Calculated properties

formula & symmetry & case & theory & remark & volume [Å³ per atom] & measured \\
\hline
Sc3GeSe2 & Immm & - & HSE06 & - & 20.5 & - \\
ZnAuPd & I4mm, no. 107 & (001)-plane biaxial strain: +1.5% & MS-PBEl & - & 15.1 & - \\
Mg2SrCs2S4 & C2/m, no. 12 & (001)-plane biaxial strain: +1.6% & HSE06 & - & 30.7 & - \\
Y4SbP2Se & P2/m, no. 10 & - & BEEF-vdW & - & 24.9 & - \\
NbTaGe & I4mm, no. 107 & - & r²SCAN+SOC & - & 17.0 & - \\
cubic pyrochlore Ta2Ca2O7 & - & - & PET-OMat-S (machine-learned potential) & - & 13.3 & volume = 12.67 Å³/atom (diffraction) \\
HfVN2 & I41/amd & - & SOGGA & not the ground state & 10.0 & - \\
AlZnMgCuS4 & I-4, no. 82 & - & LDA & - & 18.9 & - \\
TaSi5C4Ge2 & P3m1 & - & r²SCAN-L & - & 13.7 & - \\
Mo2LaSi2C & P4/mmm, no. 123 & uniaxial strain ε = +1.6% along [110] & r2SCAN & - & 16.5 & - \\
GeSi3 & P2/m, no. 10 & - & r2SCAN & - & 20.7 & - \\
Al3Ga2P3As2 & Imm2, no. 44 & at 2 GPa & GFN1-xTB (tight binding) & - & 21.4 & - \\